We ran r2SCAN+U on MgFeTi(PO4)3 [R3c, No. 161] and found that its linear pressure coefficient of Eg is 27.5 meV/GPa, its computed ∂Eg/∂(ln V) is -3.74 eV, its computed aV (lowest direct gap) is -3.74 eV, its logarithmic volume derivative of the magnetic moment is 0.02 and its B is 136 GPa. We ran r2SCAN+rVV10 on CsDyCdTe3 [Cmcm, No. 63] (remark: 4f levels left out) and found that its linear pressure coefficient of Eg is -100 meV/GPa, its computed ∂Eg/∂(ln V) is 2.08 eV, its computed aV (lowest direct gap) is 0.99 eV and its B is 20.8 GPa. When Sr2Mg2Bi3 [C2/m, No. 12] is calculated with r2SCAN+rVV10, the linear pressure coefficient of Eg is 31.6 meV/GPa, the computed ∂Eg/∂(ln V) is -1.12 eV, the computed aV (lowest direct gap) is -0.82 eV and the B is 35.5 GPa. When BaAsF5 [P-1] is calculated with DFT-r2SCAN, the linear pressure coefficient of Eg is 16.9 meV/GPa, the computed ∂Eg/∂(ln V) is -0.54 eV, the computed aV (lowest direct gap) is 0.08 eV and the B is 32.0 GPa. When thiospinel CoRh2S4 [Fd-3m] is calculated with DFT-r2SCAN, the linear pressure coefficient of Eg is -28.3 meV/GPa, the computed ∂Eg/∂(ln V) is 2.99 eV, the computed aV (lowest direct gap) is 3.18 eV, the logarithmic volume derivative of the magnetic moment is 1.02 and the B is 106 GPa. In experiments on SrMnO3 (P63/mmc), the bulk modulus is 115.6 GPa (4-layer polytype, powder, synchrotron XRD in diamond anvil cell). When 4H-SrMnO3 [P63/mmc, No. 194] is calculated with r2SCAN+U, the linear pressure coefficient of Eg is 18.8 meV/GPa, the computed ∂Eg/∂(ln V) is -2.62 eV, the computed aV (lowest direct gap) is -2.62 eV, the logarithmic volume derivative of the magnetic moment is 0.40 and the B is 140 GPa. We ran r2SCAN+rVV10 on YPSe2S2 [P-1, No. 2] and found that its linear pressure coefficient of Eg is -64.9 meV/GPa, its computed ∂Eg/∂(ln V) is 1.36 eV, its computed aV (lowest direct gap) is 1.10 eV and its B is 21.0 GPa. We ran DFT-r2SCAN on Zn5Al2S8 [I-4m2] and found that its linear pressure coefficient of Eg is 88.4 meV/GPa, its computed ∂Eg/∂(ln V) is -5.81 eV, its computed aV (lowest direct gap) is -5.81 eV and its B is 65.7 GPa. We ran r2SCAN+rVV10 on CsNdTe2 [R-3m, No. 166] (remark: 4f levels left out) and found that its linear pressure coefficient of Eg is -86.8 meV/GPa, its computed ∂Eg/∂(ln V) is 2.55 eV, its computed aV (lowest direct gap) is 2.55 eV and its B is 29.3 GPa. We ran DFT-r2SCAN on AgAlSiO4 [I-4, No. 82] and found that its linear pressure coefficient of Eg is -5.2 meV/GPa, its computed ∂Eg/∂(ln V) is 0.46 eV, its computed aV (lowest direct gap) is -0.52 eV and its B is 87.4 GPa. We ran DFT-r2SCAN on SrAg(CO3)2 [C2/c, No. 15] and found that its linear pressure coefficient of Eg is -38.7 meV/GPa, its computed ∂Eg/∂(ln V) is 1.55 eV, its computed aV (lowest direct gap) is 0.91 eV, its logarithmic volume derivative of the magnetic moment is 1.35 and its B is 40.2 GPa. We ran r2SCAN+rVV10 on CaAl2Cl8 [I41/acd] and found that its linear pressure coefficient of Eg is 67.4 meV/GPa, its computed ∂Eg/∂(ln V) is -1.04 eV, its computed aV (lowest direct gap) is -1.11 eV and its B is 15.4 GPa. When Fe2CrO5 [C2/c, No. 15] is calculated with r2SCAN+U, the linear pressure coefficient of Eg is -1.1 meV/GPa, the computed ∂Eg/∂(ln V) is 0.23 eV, the computed aV (lowest direct gap) is 0.59 eV, the logarithmic volume derivative of the magnetic moment is 0.21 and the B is 202 GPa. We ran r2SCAN+rVV10 on YAs3S6 [P21/m] and found that its linear pressure coefficient of Eg is 33.2 meV/GPa, its computed ∂Eg/∂(ln V) is -0.83 eV, its computed aV (lowest direct gap) is -1.07 eV and its B is 25.0 GPa. We ran r2SCAN+U on Mg31NiO32 [Pm-3m] and found that its linear pressure coefficient of Eg is 10.9 meV/GPa, its computed ∂Eg/∂(ln V) is -1.83 eV and its B is 168 GPa. When K4In2Si8O21 [P21/c, No. 14] is calculated with DFT-r2SCAN, the linear pressure coefficient of Eg is 52.7 meV/GPa, the computed ∂Eg/∂(ln V) is -2.56 eV, the computed aV (lowest direct gap) is -3.57 eV and the B is 48.7 GPa. We ran DFT-r2SCAN on CaMnGe [P4/nmm] and found that its linear pressure coefficient of Eg is -30.1 meV/GPa, its computed ∂Eg/∂(ln V) is 1.70 eV, its computed aV (lowest direct gap) is 1.65 eV, its logarithmic volume derivative of the magnetic moment is 0.33 and its B is 56.5 GPa. We ran DFT-r2SCAN on CsGa3(SeO3)2F6 [P63mc, No. 186] and found that its linear pressure coefficient of Eg is -13.9 meV/GPa, its computed ∂Eg/∂(ln V) is 0.44 eV, its computed aV (lowest direct gap) is -1.15 eV and its B is 31.8 GPa. When AgSn(SO4)2 [R-3, No. 148] is calculated with DFT-r2SCAN, the linear pressure coefficient of Eg is 1.4 meV/GPa, the computed ∂Eg/∂(ln V) is -0.06 eV, the computed aV (lowest direct gap) is -0.16 eV, the logarithmic volume derivative of the magnetic moment is 0.08 and the B is 41.5 GPa. When KLaSiS4 [P21/m, No. 11] is calculated with r2SCAN+rVV10, the linear pressure coefficient of Eg is -71.6 meV/GPa, the computed ∂Eg/∂(ln V) is 1.94 eV, the computed aV (lowest direct gap) is 2.11 eV and the B is 27.2 GPa. Experimentally, ZnSb (Pbca) has a bulk modulus of 54.8 GPa (roughly, at 300 K, from ultrasonic elastic constants). When CdSb-type ZnSb is calculated with DFT-r2SCAN, the linear pressure coefficient of Eg is 25.2 meV/GPa, the computed ∂Eg/∂(ln V) is -1.40 eV, the computed aV (lowest direct gap) is -2.71 eV and the B is 55.4 GPa. We ran r2SCAN+U on K11LiMn4O16 [I-42m, No. 121] and found that its linear pressure coefficient of Eg is -2.2 meV/GPa, its computed ∂Eg/∂(ln V) is 0.09 eV, its computed aV (lowest direct gap) is 0.03 eV, its logarithmic volume derivative of the magnetic moment is 0.10 and its B is 41.0 GPa. When BaCu2Ge2O7 [Pnma, No. 62] is calculated with DFT-r2SCAN, the linear pressure coefficient of Eg is 3.3 meV/GPa, the computed ∂Eg/∂(ln V) is -0.26 eV, the computed aV (lowest direct gap) is -0.35 eV, the logarithmic volume derivative of the magnetic moment is 0.15 and the B is 79.5 GPa. When Sr2InTaO6 [I4/m, No. 87] is calculated with DFT-r2SCAN, the linear pressure coefficient of Eg is 49.1 meV/GPa, the computed ∂Eg/∂(ln V) is -7.78 eV, the computed aV (lowest direct gap) is -7.77 eV and the B is 159 GPa.